DFT results

According to r²SCAN+U, orthorhombic Ca2 Ce1 O5 Y1 (Cmcm) has an enthalpy of formation of -3.6 eV atom⁻¹.
At the r²SCAN+rVV10 level, TaNbS2Cl6 (P-1) shows an enthalpy of formation of -1.5 eV atom⁻¹.
At the r2SCAN level, hexagonal B4 Gd1 V1 (P6/mmm) shows an enthalpy of formation of -0.7 eV atom⁻¹.
According to r2SCAN, monoclinic S3 Zr1 (P2₁/m) has an enthalpy of formation of -1.4 eV atom⁻¹. Experimentally, S3 Zr1 (P21/m) has a formation enthalpy of -619.8 kJ/mol (powder, assessed value from Chemical Thermodynamics of Zirconium).
According to r²SCAN+rVV10, orthorhombic H2 O3 V1 (Imm2) has an enthalpy of formation of -1.9 eV atom⁻¹.
At the r2SCAN level, monoclinic B3 O6 Y1 (Cc) shows an enthalpy of formation of -2.9 eV atom⁻¹.
According to r²SCAN+rVV10, Li4LaGe2 (R-3m) has an enthalpy of formation of -0.5 eV atom⁻¹.
At the r²SCAN+U level, hexagonal Cs1 Fe1 O4 Ti1 (P6₃) shows an enthalpy of formation of -2.5 eV atom⁻¹.
At the PBE level, hexagonal Cu2 I1 La2 (P6₃/mmc) shows an enthalpy of formation of -0.6 eV atom⁻¹.
According to r²SCAN+rVV10, hexagonal Au1 Sc1 Si1 (P-6m2) has an enthalpy of formation of -0.8 eV atom⁻¹.
At the PBEsol level, hexagonal As2 Cr1 Ti1 (P-6m2) shows an enthalpy of formation of -0.6 eV atom⁻¹.
At the r2SCAN level, orthorhombic Lu6 Mg1 Ni2 (Immm) shows an enthalpy of formation of -0.2 eV atom⁻¹.
At the r²SCAN+U level, monoclinic Cr1 Mn1 O4 Zn1 (C2/c) shows an enthalpy of formation of -2.1 eV atom⁻¹.
At the r2SCAN level, double perovskite Sr₂CuOsO₆ shows an enthalpy of formation of -2.0 eV atom⁻¹.
At the r²SCAN+U level, orthorhombic Fe3 Li2 O8 V1 (Imm2) shows an enthalpy of formation of -2.0 eV atom⁻¹.
According to r²SCAN+rVV10, GdBiI6 (R-3) has an enthalpy of formation of -1.0 eV atom⁻¹.